Compound & Space group & System & Functional & Remark & Result & experimental value \\
\hline
zircon-type YVO4 & - & - & LDA & - & E_form -3.35 eV atom⁻¹ & - \\
stannite Cu2CoSnS4 & - & - & r2SCAN+D4 & the highest of several in any direction; with PBEsol+U's ε∞ & ωLO(Γ) 351 cm⁻¹ & - \\
Y3Ga5O12 & Ia-3d, #230 & - & r2SCAN+rVV10 & - & K0 180 GPa & bulk modulus = 175 GPa (garnet, single crystal, from measured elastic constants, Brillouin scattering) \\
CsCdAuS2 & Cmme, #67 & - & HSE06, corrected for spin-orbit coupling & - & computed Eg (direct) 3.28 eV & - \\
Sc5Ge3 & P63/mcm & - & BLYP & - & cell volume per atom 21.0 Å³ per atom & - \\
rock-salt LiCl & - & - & PBEsol & - & static dielectric constant ε0 11.5 & static permittivity = 11.05 (298 K, at 2 MHz) \\
Na2SrGeS4 & R3c, #161 & on the r2SCAN structure & G0W0 from HSE06 & - & computed Eg (direct) 4.85 eV & optical gap = 3.8 eV (at an unstated temperature, from the absorption edge) \\
spinel-type K2Cd(CN)4 & - & - & HSEsol & - & C33 22.0 GPa; C44 2.9 GPa; C66 2.9 GPa & - \\
cubic Laves phase ZrMo2 & - & - & SCAN & - & magnetic moment per atom 0.00 μB per atom & - \\
rock-salt KCl & Fm-3m & - & rVV10 & - & a-axis length 6.237 Å & a = 6.28 Å (298 K, x-ray diffraction) \\
ZnCr2O4 & Fd-3m & - & vdW-DF-cx & - & cell volume per atom 10.2 Å³ per atom & volume = 10.32 Å³/atom (298 K, diffraction) \\
zinc-blende GaAs & - & on the r2SCAN structure & HLE17 & - & computed Eg (direct) 0.56 eV & band gap = 1.43 eV (zincblende) \\
B2 MgAg & Pm-3m & - & r2SCAN+D3 & - & polycrystalline shear modulus G 35.0 GPa; isotropic Young's modulus 91.1 GPa; ν_iso 0.301; C11 97.0 GPa; C12 65.9 GPa; C13 65.9 GPa & C11 = 85 GPa, C12 = 56.4 GPa (at 300 K, by ultrasonic pulse-echo, on a single crystal) \\
alpha-Bi2Mo3O12 & - & on the r2SCAN structure & B3LYP & - & computed Eg (direct) 4.10 eV & band gap = 2.88 eV \\
ferroelectric NaNO2 & - & - & revPBE+D3 & - & highest phonon frequency as q → 0 including the nonanalytic term 1319 cm⁻¹ & - \\
CsCl-type YRh & - & - & PBE & - & site-resolved spin magnetic moment of Rh 0.00 μ_B & - \\
cubic Fe3O4 & - & - & BEEF-vdW & - & a-axis length 8.451 Å & a = 8.396 Å (inverse spinel) \\
HgSO4 & Pmn21 & - & PBEsol & - & E_form -1.09 eV atom⁻¹ & formation enthalpy = -707.5 kJ/mol (298 K) \\
CsCl-type TlI & Pm-3m & - & rev-vdW-DF2 & without LO-TO splitting & maximum zone-center phonon frequency (no LO-TO splitting) 34 cm⁻¹ & zone-centre TO phonon = 52 cm⁻¹ (CsCl type) \\
EuIr2Si2 & I4/mmm, #139 & - & r2SCAN+D3 & - & a-axis length 4.084 Å; c-axis lattice parameter 10.079 Å & a = 4.074, c = 10.108 Å (diffraction) \\
OsGe2 & C2/m & - & r2SCAN0 & - & E_form -0.18 eV atom⁻¹ & - \\
beta-AgI & - & - & BEEF-vdW & - & C33 31.6 GPa; C44 3.9 GPa; C66 4.5 GPa & C33 = 35.4 GPa (β, single crystal, 298 K, constant electric field), C44 = 3.73 GPa (β, single crystal, 298 K, constant electric field), C66 = 3.99 GPa (wurtzite, 298 K) \\
α-Cs3Sb2Cl9 & P321, #150 & on the r2SCAN+rVV10 structure & B3LYP & - & computed Eg (direct) 3.47 eV & Cs3Sb2Cl9 (orthorhombic beta phase, Pnma): optical gap = 2.86 eV (UV-vis absorption) \\
Na2ZnGe2Se6 & I4/mcm, #140 & on the r2SCAN+rVV10 structure & HLE17 & - & computed Eg 1.75 eV & Na2ZnGe2Se6 (tetragonal): band gap = 2.36 eV \\
AlCl3 & C2/m, #12 & - & r2SCAN & - & a-axis length 5.958 Å; b-axis length 10.315 Å; c-axis lattice parameter 6.363 Å; crystallographic angle β 107.57 degrees & a = 5.914, b = 10.234, c = 6.148 Å (diffraction structure refinement, on the paper's own axes) \\
Ti3O5(OH)2 & C2/m, #12 & - & r2SCAN & - & a-axis length 16.001 Å; b-axis length 3.733 Å; c-axis lattice parameter 9.429 Å; crystallographic angle β 98.82 degrees & - \\
MgB4 & Pnma, #62 & - & PBE0 & - & cell volume per atom 8.8 Å³ per atom & volume = 9.04 Å³/atom (diffraction) \\
CoPS3 & C2/m & - & LAK & - & computed Eg 1.17 eV & - \\
NdIr2 & Fd-3m & - & vdW-DF-cx & - & cell volume per atom 18.4 Å³ per atom & volume = 18.33 Å³/atom (diffraction) \\
Cu2Sb & P4/nmm & - & vdW-DF-cx & - & a-axis length 3.970 Å; c-axis lattice parameter 6.097 Å & a = 3.99, c = 6.09 Å (Cu2Sb type) \\
cooperite (PtS) & - & - & r2SCAN, corrected for spin-orbit coupling & - & E_form -0.52 eV atom⁻¹ & formation enthalpy = -0.423 eV/atom (cooperite) \\
ZrGeO4 & I41/a, #88 & - & SCAN & - & K0 229 GPa & bulk modulus = 238 GPa (high-pressure angle-dispersive powder X-ray diffraction) \\